[GGA-PBE] CoNiAl2 (Imm2): unit-cell edge length a = 4.058 Å, lattice parameter b = 5.773 Å, lattice constant c = 12.19 Å, theoretical density = 5.987 g cm⁻³, mean nearest-neighbor separation = 2.477 Å
[GGA-PBE] orthorhombic ScMnCo (No. 38), -1% biaxial strain in the (100) plane (remark: doubtful): unit-cell edge length a = 8.306 Å, lattice parameter b = 4.826 Å, lattice constant c = 8.178 Å, theoretical density = 6.437 g cm⁻³, mean nearest-neighbor separation = 2.505 Å, shortest center-to-vertex distance in the Mn coordination polyhedron = 2.338 Å
[PBE+U] trigonal CsVRe2O8 (No. 164): unit-cell edge length a = 5.870 Å, lattice constant c = 8.282 Å
[GGA-PBEsol] tetragonal Pb2ZrTiO6 (No. 107): unit-cell edge length a = 5.669 Å, lattice constant c = 8.299 Å, theoretical density = 8.089 g cm⁻³, mean nearest-neighbor separation = 2.050 Å, shortest center-to-vertex distance in the Zr coordination polyhedron = 1.949 Å, d_max from Zr to its first coordination shell = 2.337 Å
[GGA-PBEsol] tetragonal Cu3Mg2CdSb4 (No. 111), at 4 GPa: unit-cell edge length a = 5.864 Å, lattice constant c = 6.584 Å, theoretical density = 6.152 g cm⁻³, mean nearest-neighbor separation = 2.622 Å, shortest center-to-vertex distance in the Sb coordination polyhedron = 2.528 Å, d_max from Sb to its first coordination shell = 2.842 Å
[GGA-PBEsol] Ca3In2As4 (Pnnm): unit-cell edge length a = 6.517 Å, lattice parameter b = 16.04 Å, lattice constant c = 4.326 Å, theoretical density = 4.771 g cm⁻³, mean nearest-neighbor separation = 2.755 Å; vs experiment: a = 6.595 Å (crystal structure determination, on the paper's own axes); Ca3In2As4 (orthorhombic): density 4.69 g/cm³ (calculated from X-ray cell)
[GGA-PBEsol] tetragonal WO3 (No. 129): unit-cell edge length a = 5.338 Å, lattice constant c = 3.913 Å, theoretical density = 6.905 g cm⁻³, mean nearest-neighbor separation = 1.837 Å; vs experiment: a = 5.25, c = 3.915 Å (tetragonal, above 700 °C); WO3 (P21/c): density 7.16 g/cm³ (crystalline, approximate)
[PBE+D3(BJ)] monoclinic NbW3Se6Te2 (No. 6): unit-cell edge length a = 5.833 Å, lattice parameter b = 3.372 Å, lattice constant c = 12.97 Å, theoretical density = 8.939 g cm⁻³, mean nearest-neighbor separation = 2.573 Å, β (conventional cell) = 90.75 degrees
[GGA-PBEsol] GaB4P5 (Imm2), at 0.5 GPa: unit-cell edge length a = 3.296 Å, lattice parameter b = 16.66 Å, lattice constant c = 4.712 Å, theoretical density = 3.438 g cm⁻³, mean nearest-neighbor separation = 1.997 Å, average distance from the B site to its 4 nearest neighbors = 1.986 Å
[GGA-PBEsol] ZrPtSe4, two-dimensional crystal: unit-cell edge length a = 3.718 Å, lattice parameter b = 6.042 Å, mean nearest-neighbor separation = 2.562 Å, vertical height h between the lowest and highest atoms = 3.234 Å
[GGA-PBEsol] trigonal InGaAlSb3 (No. 156): unit-cell edge length a = 4.431 Å, lattice constant c = 10.83 Å, theoretical density = 5.200 g cm⁻³, mean nearest-neighbor separation = 2.678 Å
[PBE+D3(BJ)] hexagonal WSeTe (No. 186), +1% uniaxial strain along [11-20]: unit-cell edge length a = 3.392 Å, lattice constant c = 13.21 Å, theoretical density = 9.793 g cm⁻³, mean nearest-neighbor separation = 2.601 Å, shortest center-to-vertex distance in the Se coordination polyhedron = 2.544 Å, d_max from Se to its first coordination shell = 2.551 Å
[GGA-PBEsol] Nb4CN3 (P-3m1), -1.6% biaxial strain in the (11-20) plane: unit-cell edge length a = 2.956 Å, lattice constant c = 10.77 Å, theoretical density = 8.564 g cm⁻³, mean nearest-neighbor separation = 2.155 Å, shortest center-to-vertex distance in the Nb coordination polyhedron = 2.152 Å, d_max from Nb to its first coordination shell = 2.221 Å
[GGA-PBE] monoclinic LiAgGeS3 (No. 4), +2% biaxial strain in the (001) plane: unit-cell edge length a = 6.966 Å, lattice parameter b = 6.500 Å, lattice constant c = 6.845 Å, theoretical density = 3.514 g cm⁻³, mean nearest-neighbor separation = 2.317 Å, shortest center-to-vertex distance in the Li coordination polyhedron = 2.449 Å
[GGA-PBE] hexagonal PrCrGe3 (No. 194): unit-cell edge length a = 6.179 Å, lattice constant c = 5.748 Å; vs experiment: a = 6.142, c = 5.704 Å (single crystal, 295 K, single-crystal X-ray diffraction)
[rev-vdW-DF2] Mo4Te7S (Cm), +1.5% biaxial strain in the (001) plane: unit-cell edge length a = 29.02 Å, lattice parameter b = 3.538 Å, lattice constant c = 6.004 Å, theoretical density = 7.221 g cm⁻³, mean nearest-neighbor separation = 2.651 Å, shortest center-to-vertex distance in the S coordination polyhedron = 2.419 Å
[GGA-PBE] monoclinic ordered InP0.625As0.375 (No. 6): unit-cell edge length a = 6.993 Å, lattice parameter b = 8.528 Å, lattice constant c = 7.382 Å, theoretical density = 4.896 g cm⁻³, mean nearest-neighbor separation = 2.594 Å, β (conventional cell) = 90.01 degrees
[DFT-LDA] SnGeSeTe, two-dimensional crystal, -1.6% uniaxial strain in its plane, at right angles to a shortest lattice vector: unit-cell edge length a = 4.179 Å, lattice parameter b = 4.397 Å, mean nearest-neighbor separation = 2.682 Å, vertical height h between the lowest and highest atoms = 2.825 Å, shortest center-to-vertex distance in the Se coordination polyhedron = 2.659 Å, d_max from Se to its first coordination shell = 2.683 Å
[PBE+U] tetragonal Ba4CaCr5O15 (No. 83): unit-cell edge length a = 8.730 Å, lattice constant c = 4.034 Å
[r²SCAN] tetragonal Ti3Cu2Al2 (No. 107): unit-cell edge length a = 2.865 Å, lattice constant c = 25.21 Å, theoretical density = 5.209 g cm⁻³, mean nearest-neighbor separation = 2.628 Å, shortest center-to-vertex distance in the Ti coordination polyhedron = 2.702 Å, d_max from Ti to its first coordination shell = 2.870 Å
[GGA-PBEsol] cubic LiW2O4 (No. 227), at 9 GPa: unit-cell edge length a = 8.184 Å, theoretical density = 10.63 g cm⁻³, mean nearest-neighbor separation = 1.831 Å, shortest center-to-vertex distance in the O coordination polyhedron = 1.738 Å, d_max from O to its first coordination shell = 1.738 Å, dilatation ΔV/V = -4.128 %
[GGA-PBE] trigonal Cd5HgZn2Se8 (No. 156): unit-cell edge length a = 4.302 Å, lattice constant c = 28.33 Å, theoretical density = 5.576 g cm⁻³, mean nearest-neighbor separation = 2.618 Å, shortest center-to-vertex distance in the Cd coordination polyhedron = 2.662 Å, d_max from Cd to its first coordination shell = 2.687 Å
[r²SCAN] PbTi2GeO6 (P4mm): unit-cell edge length a = 5.345 Å, lattice constant c = 4.635 Å, theoretical density = 5.913 g cm⁻³, mean nearest-neighbor separation = 1.943 Å
[r²SCAN] Pb2BiNbO6 (P4/mmm), at 6 GPa: unit-cell edge length a = 4.178 Å, lattice constant c = 8.337 Å, theoretical density = 9.270 g cm⁻³, mean nearest-neighbor separation = 2.206 Å, shortest center-to-vertex distance in the Pb coordination polyhedron = 2.939 Å, d_max from Pb to its first coordination shell = 2.963 Å
[GGA-PBE] NbW2Si6 (C2/m): unit-cell edge length a = 8.613 Å, lattice parameter b = 3.245 Å, lattice constant c = 9.748 Å, theoretical density = 8.276 g cm⁻³, mean nearest-neighbor separation = 2.643 Å, β (conventional cell) = 112.1 degrees
[GGA-PBE] Ge3Si3N8 (Cc), -0.75% biaxial strain in the (001) plane: unit-cell edge length a = 8.019 Å, lattice parameter b = 13.83 Å, lattice constant c = 5.852 Å, theoretical density = 4.240 g cm⁻³, mean nearest-neighbor separation = 1.761 Å, shortest center-to-vertex distance in the Si coordination polyhedron = 1.725 Å
[GGA-PBE] trigonal SnSi2C3 (No. 156): unit-cell edge length a = 3.266 Å, lattice constant c = 8.053 Å, theoretical density = 4.706 g cm⁻³, mean nearest-neighbor separation = 1.929 Å
[r²SCAN] Pt, at 12 GPa: unit-cell edge length a = 3.892 Å, theoretical density = 21.98 g cm⁻³, mean nearest-neighbor separation = 2.752 Å, shortest center-to-vertex distance in the Pt coordination polyhedron = 2.752 Å, d_max from Pt to its first coordination shell = 2.752 Å, dilatation ΔV/V = -3.860 %; vs experiment: Pt (cubic, Fm-3m) at ambient pressure: density 21450 kg/m³ (293 K); Pt (fcc, Fm-3m) at ambient pressure: a = 3.923 Å (powder X-ray diffraction)
[GGA-PBEsol] Zn4S3Se (P3m1): unit-cell edge length a = 3.835 Å, lattice constant c = 12.57 Å, theoretical density = 4.529 g cm⁻³, mean nearest-neighbor separation = 2.334 Å, shortest center-to-vertex distance in the S coordination polyhedron = 2.317 Å, d_max from S to its first coordination shell = 2.338 Å
[GGA-PBE] AuCuSnBi (P2/m), -1.6% uniaxial strain along [010]: unit-cell edge length a = 5.365 Å, lattice parameter b = 4.375 Å, lattice constant c = 7.782 Å, theoretical density = 10.69 g cm⁻³, mean nearest-neighbor separation = 2.760 Å, shortest center-to-vertex distance in the Au coordination polyhedron = 2.683 Å
[PBE+D3(BJ)] orthorhombic WMo2VS8 (No. 25), +3% biaxial strain in the (001) plane: unit-cell edge length a = 3.243 Å, lattice parameter b = 12.23 Å, lattice constant c = 5.416 Å, theoretical density = 5.282 g cm⁻³, mean nearest-neighbor separation = 2.376 Å, shortest center-to-vertex distance in the V coordination polyhedron = 2.348 Å
[GGA-PBEsol] Fe2AlO4 spinel (Fd-3m), +1.5% biaxial strain in the (111) plane: unit-cell edge length a = 8.301 Å, theoretical density = 4.709 g cm⁻³, mean nearest-neighbor separation = 1.876 Å, shortest center-to-vertex distance in the O coordination polyhedron = 1.794 Å, d_max from O to its first coordination shell = 1.802 Å, strain perpendicular to the (111) plane = -1.485 %; vs experiment: unstrained Fe2AlO4 (Fd-3m): a = 8.31 Å (powder XRD)